DFT results

r2SCAN+rVV10 run on Rh2RbP2 [P4/mmm, No. 123] finished: magnetic moment = 0.00 μB/atom
r2SCAN+D4 run on tungsten(VI) oxide [Cmcm, No. 63] finished: density = 7.71 g/cm³, energy above competing phases = 78 meV/atom [experiment: WO3 (P21/c): density = 7.16 g/cm³ (specific gravity)]
HSE06 run on SnBaCl4 [Amm2, No. 38] finished: calculated least direct gap = 4.86 eV, calculated band gap with spin-orbit coupling = 4.00 eV
r2SCAN run on AlKSi [I4_1md, No. 109] finished: density = 2.03 g/cm³, energy above competing phases = 285 meV/atom, cohesive energy = 2.91 eV/atom, states at Fermi level = 0.35 per eV per atom
HSE06 run on Si4O13P2 [P-1, No. 2] finished: calculated least direct gap = 7.46 eV
r2SCAN+rVV10 run on MnGe3Te4 [P3m1, No. 156] finished: volume = 25.8 Å³/atom
PBEsol with the coupling to phonons run on LiCoGa2 [Fm-3m] finished: Sommerfeld coefficient γ = 6.64 mJ/(mol K²)
r2SCAN+rVV10 run on Pb2Pt3Te2 [Pmmn, No. 59] finished: volume = 24.4 Å³/atom
HSE06 run on Al2CTe [I-42d, No. 122] finished: formation energy = -0.25 eV/atom
time-dependent LDA run on cubic rubidium magnesium chloride finished: main peak of electron energy loss by TDDFT = 22.2 eV
r2SCAN+rVV10 run on Ta2O11C4 [C2/m, No. 12] finished: static dielectric constant = 11.7
PBEsol run on indium bismuthide [P4/nmm, No. 129] finished: volume = 29.2 Å³/atom [experiment: volume = 29.88 Å³/atom (diffraction)]
PBEsol run on LiCuSn [P63/mmc], wavelength: 250, thickness: 10 finished: yellowness b* = 2, chroma C* = 2, share of sunlight that a flat surface absorbs = 27 %, transmittance of daylight through a film 10 nm thick = 24 %, width of the hyperbolic range of photon energy = 0.00 eV, contrast of the reflectance between polarisations at 250 nm = 8 points
PBEsol run on GaPd2Si [Fm-3m, No. 225] finished: formation energy = -0.49 eV/atom
r2SCAN run on Pt2SiP [Pmn2_1, No. 31] finished: volume = 16.4 Å³/atom
r2SCAN run on Sm2Te3 [Pnma] finished: density = 7.08 g/cm³, energy above competing phases = -59 meV/atom [experiment: density = 7.31 g/cm³ (orthorhombic)]